How well do first-principles methods describe C6H8B2O4 (P-1)?

Volume. In the lab it is 9.30 Å³/atom (293 K, diffraction). Calculations give 8.947 Å³/atom with HSE06+D3, 8.298 Å³/atom with SevenNet-l3i5+D3(BJ) (machine-learned potential), 8.764 Å³/atom with PET-MAD-S 1.6+D3(BJ) (machine-learned potential), 8.59 Å³/atom with r2SCAN+rVV10, 8.709 Å³/atom with r2SCAN+D3(BJ) and 8.859 Å³/atom with rVV10.